First-principles data

Calculations on Ti2Ni (I4/mmm, No. 139) with PET-OMAD-S (machine-learned potential) (remark: without LO-TO splitting) yield a highest phonon wavenumber at q = 0 (without LO–TO splitting) of 319 cm⁻¹.

Calculations on SrY2O4 (Fd-3m, No. 227) with r2SCAN (remark: without LO-TO splitting) yield a highest phonon wavenumber at q = 0 (without LO–TO splitting) of 563 cm⁻¹.

With CHGNet 0.3.0 (machine-learned potential), we obtain for PbSnTe2 (R3m) (+2.4% uniaxial strain along [1-100], other dimensions held) (remark: without LO-TO splitting) a highest phonon wavenumber at q = 0 (without LO–TO splitting) of 101 cm⁻¹. In the lab, unstrained Pb0.5Sn0.5Te (alloy, cubic rocksalt, Fm-3m) shows a highest zone-centre phonon of 41.13 cm⁻¹ (300 K, inelastic neutron scattering).

Calculations on Pb5C4Ge (Cm, No. 8) with r2SCAN (remark: without LO-TO splitting) yield a highest phonon wavenumber at q = 0 (without LO–TO splitting) of 517 cm⁻¹.

With r2SCAN, we obtain for Ag2Ru5 (I4/mmm) (remark: without LO-TO splitting) a highest phonon wavenumber at q = 0 (without LO–TO splitting) of 224 cm⁻¹.

With r2SCAN, we obtain for Ti4TaCo3 (P4/mmm, No. 123) (remark: without LO-TO splitting) a highest phonon wavenumber at q = 0 (without LO–TO splitting) of 321 cm⁻¹.

With MACE-MPA-0 (machine-learned potential), we obtain for Mg2YAu2 (I4/mmm, No. 139) (remark: without LO-TO splitting) a highest phonon wavenumber at q = 0 (without LO–TO splitting) of 307 cm⁻¹.

With PBEsol, we obtain for GeSi3 (P2/m, No. 10) (-1% (010) biaxial strain) (remark: without LO-TO splitting) a highest phonon wavenumber at q = 0 (without LO–TO splitting) of 503 cm⁻¹. As measured, Si0.75Ge0.25 (diamond-type random alloy, Fd-3m) has a highest zone-centre phonon of 502 cm⁻¹ (film, 300 K, Raman scattering).

With PET-OMAD-S (machine-learned potential), we obtain for Zn2HgAsI3 (Pm, No. 6) (+0.8% (010) biaxial strain) (remark: without LO-TO splitting) a highest phonon wavenumber at q = 0 (without LO–TO splitting) of 254 cm⁻¹.

With MACE-MPA-0 (machine-learned potential), we obtain for Rh3PtAl4 (Pmmm, No. 47) (under 3 GPa) (remark: without LO-TO splitting) a highest phonon wavenumber at q = 0 (without LO–TO splitting) of 323 cm⁻¹.

With r2SCAN, we obtain for Cu2ScAlS3Se (P1, No. 1) (remark: without LO-TO splitting) a highest phonon wavenumber at q = 0 (without LO–TO splitting) of 432 cm⁻¹.

Calculations on AcSCl (F-43m, No. 216) (+1% (111) biaxial strain) with HSE06 (remark: without LO-TO splitting) yield a highest phonon wavenumber at q = 0 (without LO–TO splitting) of 219 cm⁻¹.

With PBEsol, we obtain for NaSr2AsO (P4/mmm, No. 123) (remark: doubtful: two programs disagree under PBEsol; without LO-TO splitting) a highest phonon wavenumber at q = 0 (without LO–TO splitting) of 391 cm⁻¹.

With PET-OMat-S (machine-learned potential), we obtain for Pt3RhCu2Al6 (I4mm, No. 107) (-2% (001) biaxial strain) (remark: without LO-TO splitting) a highest phonon wavenumber at q = 0 (without LO–TO splitting) of 323 cm⁻¹.

Calculations on Au2CuAl3 (P-3m1) with PBEsol (remark: without LO-TO splitting) yield a highest phonon wavenumber at q = 0 (without LO–TO splitting) of 270 cm⁻¹.

Calculations on ScAlN2 (R3m, No. 160) (+2% (0001) biaxial strain) with PBEsol (remark: without LO-TO splitting) yield a highest phonon wavenumber at q = 0 (without LO–TO splitting) of 671 cm⁻¹.

With PBEsol, we obtain for SiO2 (P21/c) (-1.5% biaxial strain in the (100) plane) (remark: without LO-TO splitting) a highest phonon wavenumber at q = 0 (without LO–TO splitting) of 1196 cm⁻¹. Experimentally, unstrained SiO2 (rutile (stishovite), P42/mnm) has a highest zone-centre phonon of 967 cm⁻¹ (Raman scattering).

With PET-OMAD-S (machine-learned potential), we obtain for LiMgLaPd2 (I-4m2, No. 119) (-0.8% strain applied along the [100] axis) (remark: without LO-TO splitting) a highest phonon wavenumber at q = 0 (without LO–TO splitting) of 408 cm⁻¹.

With LDA, we obtain for K2PI5 (I4mm, No. 107) (remark: without LO-TO splitting) a highest phonon wavenumber at q = 0 (without LO–TO splitting) of 332 cm⁻¹.

With PET-OMat-S (machine-learned potential), we obtain for NaCaLuH6 (P-6, No. 174) (under 10 GPa) (remark: without LO-TO splitting) a highest phonon wavenumber at q = 0 (without LO–TO splitting) of 1385 cm⁻¹.

Calculations on monoclinic HfMo2O8 (C2/c, No. 15) (+2% biaxial (001) strain at constant perpendicular cell length) with PBEsol (remark: without LO-TO splitting) yield a highest phonon wavenumber at q = 0 (without LO–TO splitting) of 1003 cm⁻¹.

With r2SCAN, we obtain for HP3-SiS2 (+0.8% (001) biaxial strain) (remark: without LO-TO splitting) a highest phonon wavenumber at q = 0 (without LO–TO splitting) of 546 cm⁻¹. Measurements on unstrained SiS2 (bulk chain structure of edge-sharing tetrahedra, Ibam) find a highest zone-centre phonon of 630 cm⁻¹ (Raman).

Calculations on WMoS4 (P-6m2, No. 187) with GFN1-xTB (tight binding) (remark: doubtful: it relaxed to a cell whose proportions differ from the given one's by over 8%; without LO-TO splitting) yield a highest phonon wavenumber at q = 0 (without LO–TO splitting) of 445 cm⁻¹.

Calculations on Ta3ZrW2 (P4/mmm, No. 123) ([001] axis strained by +3%, remaining dimensions unchanged) with r2SCAN (remark: without LO-TO splitting) yield a highest phonon wavenumber at q = 0 (without LO–TO splitting) of 181 cm⁻¹.